crystal  space group  case  method  remark  result  expt.
Bi2TaNbO8  Pm, No. 6  -1.5% uniaxial deformation along [100]  PBE0@PBE  -  calculated minimum direct energy gap 4.692 eV  -
zirconium orthogermanate  Pmma, No. 51  -  DFT (PBEsol)  -  hole effective mass (harmonic mean over directions) 2.161 m0  -
Ga5P2As3  Imm2, No. 44  -1% uniaxial deformation along [010]  HSE06@PBE  -  calculated band gap E_g 1.81 eV  unstrained GaAs0.6P0.4 (alloy, F-43m): band gap = 1.91 eV (300 K)
lonsdaleite (carbon)  P63/mmc, No. 194  (0001) biaxial strain, ε = +1%  rSCAN  -  hole effective mass (harmonic mean over directions) 0.426 m0; total energy per atom referenced to zero strain 3.471 meV per atom; direction-averaged in-plane stress σ_ip (positive for tension) 12.99 GPa  unstrained C (diamond, Fd-3m): hole mass = 0.75 m_e (Hall effective mass)
MoGeSi  Cmmm  -1.2% uniaxial strain along [001]  DFT (PBE)  -  length of lattice vector a 4.645 Å; lattice parameter b 8.094 Å; cell parameter along the c axis 4.580 Å; ρ 7.585 g/cm3; ⟨d_NN⟩ 2.632 Å; shortest Si–neighbor distance in the first coordination shell 2.598 Å  -
Hf2TiNiSi4  Pm, No. 6  under +1.8% shear between [100] and [010]  DFT (PBEsol)  -  average DOS within approximately ±0.2 eV of the Fermi level 0.533 states/eV per atom; total energy per atom referenced to zero strain 1.249 meV per atom; τ_shear 1.445 GPa  -
NaYO2  R-3m  -  DFT (PBEsol)  -  calculated minimum direct energy gap 4.296 eV  -
Ga3AlO6  Cm, No. 8  +1% uniaxial deformation along [001]  SevenNet-0+D3(BJ) (machine-learned potential)  -  V/N 10.4 Å^3/atom  -
Al3Nb3N8  P-6, No. 174  -  r2SCAN meta-GGA  doubtful: it includes the strain energy of another functional's geometry  E_form -1.19 eV atom⁻¹  -
PdHgP4  Pc, No. 7  -  PW91  doubtful: the gap is so narrow that the bands may be inverted  electron effective mass 0.47 m0  -
β-gallium monosulfide  -  -  PBE+D3(BJ)  -  K_0 36 GPa  bulk modulus = 37 GPa
aluminium  Fm-3m, No. 225  -  DFT (PBEsol)  -  ρ 2.760 g/cm3; ⟨d_NN⟩ 2.842 Å; length of lattice vector a 4.019 Å; average Al-site bond length (12 nearest neighbors) 2.842 Å  density = 2.7 g/cm³ (cubic, 293 K), a = 4.05 Å (fcc, 298 K, X-ray diffraction)
Ba2FeNiO6  P4/mmm, No. 123  -  PET-OMat-S (machine-learned potential)  -  Hill shear modulus 57.11 GPa; E_VRH 144.7 GPa; C11 181.6 GPa; C12 74.40 GPa; C13 69.20 GPa; C33 147.9 GPa  -
Cd4Zn4Te7Se  P3m1, No. 156  -  PET-OMat-S (machine-learned potential)  -  E_form -0.48 eV atom⁻¹  -
Sn2SiGe3  Cm  +1.5% uniaxial strain along [010]  r2SCAN meta-GGA  -  maximum distance from Ge to its first-shell neighbors 2.693 Å; mean transverse strain ε_trans -0.294 %  -
omega-elemental tantalum  -  -  r2SCAN meta-GGA  doubtful: the average over energy may be far from the value at the Fermi level itself, and can even change the other way  average DOS within approximately ±0.2 eV of the Fermi level 0.986 states/eV per atom  -